Simulation summary

crystal & space group & case & functional & remark & volume [Å³/atom] & measured \\
\hline
K₂Ni₂Ge₂O₇ & P3̄1m & - & PBE+U & - & 12.5 & - \\
WMo2GeSi5 & Cm & - & r2SCAN meta-GGA & - & 13.7 & - \\
SnSiO₄ & P2 & under uniaxial strain of -4.5% in the [010] direction & GGA-PBEsol & - & 13.5 & - \\
HfMoCN & Pm & - & PET-OMat-S (machine-learned potential) & - & 11.9 & - \\
TiWO₅ & Pmn2₁ & -0.5% equibiaxial strain in (010) & GGA-PBEsol & - & 12.9 & - \\
AlB2N3 & Cm & at 4 GPa & rev-vdW-DF2 & - & 8.8 & - \\
Mg₂Pb (magnesium plumbide) & Fm3̄m & -1.5% equibiaxial strain in (001) & EAM (force field) & - & 30.7 & unstrained Mg2Pb (Fm-3m): volume 26.62 Å³/atom (diffraction) \\
Zn2SnGeO6 & R3 & - & MACE-MPA-0+D3(BJ) (machine-learned potential) & - & 10.6 & - \\
Ge₂SiN₄ & R3m & -0.75% equibiaxial strain in (0001) & GGA-PBE & - & 9.5 & - \\
Cu2As2O7 & C2 & -1% biaxial strain in the (100) plane & SevenNet-l3i5 (machine-learned potential) & not the ground state & 13.0 & unstrained Cu2As2O7 (C2/c): volume 12.40 Å³/atom (293 K, diffraction) \\
cinnabar-type mercuric selenide & - & - & PBE+D3(BJ) & - & 25.9 & HgSe (F-43m): volume 27.98 Å³/atom (diffraction) \\
MgPbO₂ & P4/nmm & under uniaxial strain of +1.6% in the [001] direction & LAK & - & 19.2 & - \\
NiAl₂ & Fm3̄m & - & EAM (force field) & - & 17.0 & - \\
TiMo3CN3 & P3m1 & +1.6% biaxial strain in the (0001) plane & GGA-PBEsol & - & 10.1 & - \\
Pb₂SeTe & Pmn2₁ & - & r2SCAN+rVV10 & - & 32.0 & - \\
InAu2Sb3 & P3m1 & - & PET-OMAD-S (machine-learned potential) & - & 30.2 & - \\
TiCo & Pm3̄m & - & DFT-LDA & doubtful & 12.2 & - \\
MoFe2B4 & Immm & - & PET-OMat-S (machine-learned potential) & - & 8.3 & volume 8.47 Å³/atom (diffraction) \\
Pb4SSe2Te & Pmm2 & - & GGA-PBEsol & - & 29.0 & - \\
LuFeAl₂O₆ & R32 & - & SevenNet-0 (machine-learned potential) & not the ground state & 9.7 & - \\
PbPdS2 & Imma & at 8 GPa & GGA-PBEsol & - & 18.6 & - \\
ScInO2Se & P2/m & at 5 GPa & AM05 & - & 16.0 & - \\
SnGeSi₆ & Amm2 & under uniaxial strain of +1.6% in the [010] direction & GGA-PBE & - & 22.8 & - \\
Hf4ZrCN4 & Imm2 & - & r2SCAN meta-GGA & - & 11.8 & - \\